First-principles data

DFT-PBEsol run on NbCrCSi (#25) finished: calculated density = 6.378 g/cm³, mean distance to the closest neighbouring atom = 2.198 Å, unit-cell parameter a = 2.710 Å, unit cell dimension b = 2.744 Å, unit-cell parameter c = 6.477 Å, average of the 4 shortest interatomic distances from the Cr site = 2.040 Å
vdW-DF-cx run on MgZn5Se3Te3 (#156) (remark: doubtful: the differences between the cells may be largely numerical noise or rounding) finished: directionally averaged hole effective mass (harmonic mean) = 0.256 m_0
DFT-r2SCAN run on RhCu2Al3 (#42), P = 10 GPa finished: unit-cell parameter a = 4.575 Å, unit cell dimension b = 8.217 Å, unit-cell parameter c = 8.229 Å, calculated density = 6.676 g/cm³, mean distance to the closest neighbouring atom = 2.379 Å, shortest Cu–neighbor distance in the first coordination shell = 2.287 Å
HSE06@PBE run on ordered Mg0.5Zn0.5O (#31), biaxially strained by -2% in the (001) plane finished: calculated lowest direct bandgap = 3.645 eV [experiment: Mg0.5Zn0.5O (alloy, P63mc): band gap = 4.5 eV (film)]
DFT-PBE run on ordered W0.5Mo0.5O3 (#99) finished: formation energy from the elements = -2.06 eV per atom
DFT-PBE run on SnSi4Ge5 (R3m), -2.25% biaxial strain in the (0001) plane finished: mean density of states in a window of roughly ±0.2 eV centred on EF = 0.089 states/eV per atom
DFT-r2SCAN run on AuLiTe4 (#13) finished: calculated density = 6.611 g/cm³, mean distance to the closest neighbouring atom = 2.711 Å, unit-cell parameter a = 9.023 Å, unit cell dimension b = 4.644 Å, unit-cell parameter c = 10.16 Å, angle β between the conventional lattice vectors a and c = 122.5 deg
DFT-r2SCAN run on ordered Hf0.75Ti0.25O2 (#10) finished: unit-cell parameter a = 4.756 Å, unit cell dimension b = 3.157 Å, unit-cell parameter c = 9.517 Å, calculated density = 8.267 g/cm³, mean distance to the closest neighbouring atom = 2.029 Å, angle β between the conventional lattice vectors a and c = 90.33 deg
DFT-PBE run on carbon (C) (#227), biaxially strained by -0.5% in the (001) plane finished: CBM effective mass = 0.40 m_0 [experiment: unstrained C (diamond, Fd-3m): electron mass = 0.386 m_e (single crystal, conductivity, time-resolved cyclotron resonance)]
PBE+U run on Ba3MnIrO6 (#167) finished: unit-cell parameter a = 10.20 Å, unit-cell parameter c = 11.64 Å
DFT-r2SCAN run on GeSb2S2Te2 (#119) finished: unit-cell parameter a = 5.766 Å, unit-cell parameter c = 11.86 Å, calculated density = 5.352 g/cm³, mean distance to the closest neighbouring atom = 2.831 Å
MACE-MPA-0 (machine-learned potential) run on AuCo2AlO4 (C2/m) (remark: doubtful: it relaxed to a cell whose proportions differ from the given one's by over 8%) finished: lowest q = 0 optical phonon frequency ν_opt (minus sign if imaginary) = -149.8 1/cm
MACE-MPA-0 (machine-learned potential) run on TaNbC2 (P4/mmm) finished: GH = 199.2 GPa, Hill-averaged Young's modulus = 504.9 GPa, C11 = 617.5 GPa, C12 = 288.1 GPa, C13 = 185.2 GPa, C33 = 707.6 GPa
DFT (LDA) run on MnCoPt6 (#123), [001], [100] shear strain component = +6.75% finished: net magnetic moment μ = 0.85 μB per atom
DFT-r2SCAN run on Sc3InGa2N6 (#156) (remark: doubtful: two programs disagree under PBEsol) finished: extraordinary minus ordinary refractive index = -0.044
DFT-PBEsol run on La2Pd2GaAs (#44), lattice parameters set to La2Ni2GaAs values finished: calculated energy band gap = 0.00 eV
rSCAN run on thallium lead iodide (TlPbI3) (#221) finished: formation energy from the elements = -0.76 eV per atom
PW91 run on HfTiC2 (P4/mmm) finished: volume = 11.5 Å³/atom
DFT-PBE run on Mg3Zr2O7 (#139) (remark: doubtful: it includes the strain energy of another functional's geometry) finished: formation energy from the elements = -2.48 eV per atom
DFT-PBEsol run on MgZnGaAl3O8 (#160), biaxially strained by +0.8% in the (0001) plane finished: strain component in the direction normal to (0001) = -0.451 %
DFT-r2SCAN run on SbO2F (#123) finished: volume = 14.6 Å³/atom
PBE+U run on BaFe2V2O8 (#1) finished: formation energy from the elements = -2.38 eV per atom
SevenNet-0 (machine-learned potential) run on In3PAsSb (#8), uniaxial strain ∥ [100]: +1.5% finished: E_strain = 0.982 meV per atom, uniaxial stress (tension positive) = 0.688 GPa
DFT-r2SCAN run on GeSi2C2Sn (#44), biaxially strained by +1.5% in the (010) plane finished: volume = 15.1 Å³/atom
DFT-PBEsol run on CsLuS2 (#194), biaxially strained by -3% in the (0001) plane finished: strain component in the direction normal to (0001) = 1.582 %
SevenNet-l3i5 (machine-learned potential) run on KYTi2O6 (#38) finished: lowest q = 0 optical phonon frequency ν_opt (minus sign if imaginary) = -89.14 1/cm
PBE+D3(BJ) run on ScAsSe2Te2 (#187), lattice parameters set to ScPSe2Te2 values finished: mean density of states in a window of roughly ±0.2 eV centred on EF = 0.668 states/eV per atom
DFT-PBE run on ZrTiMo2Si4 (#25), uniaxial strain ∥ [001]: +1% finished: mean density of states in a window of roughly ±0.2 eV centred on EF = 0.592 states/eV per atom, E_strain = 0.598 meV per atom, uniaxial stress (tension positive) = 1.243 GPa
DFT (LDA) run on cubic double perovskite Ba2CaOsO6, biaxially strained by +2.25% in the (111) plane finished: mean density of states in a window of roughly ±0.2 eV centred on EF = 0.684 states/eV per atom, spin polarisation in the vicinity of the Fermi level = 19.30 %, largest local spin magnetic moment μ_spin = 0.339 μ_B
DFT (LDA) run on SrTi2SnO6 (#123) (remark: doubtful: it includes the strain energy of another functional's geometry) finished: formation energy from the elements = -3.09 eV per atom
DFT-PBE run on KAlMo2O8 (P-3m1), -2.4% biaxial strain in the (0001) plane finished: E_strain = 10.53 meV per atom, average in-plane stress (tensile positive) = -4.112 GPa
WC run on InAl3 (Cmmm) finished: mean density of states in a window of roughly ±0.2 eV centred on EF = 0.399 states/eV per atom, mean carrier speed at the Fermi energy = 11.62 10⁵ m/s, GH = 15.48 GPa, Hill-averaged Young's modulus = 42.82 GPa, Hill-averaged Poisson ratio = 0.383, polycrystalline longitudinal elastic wave velocity vl = 4.346 km s⁻¹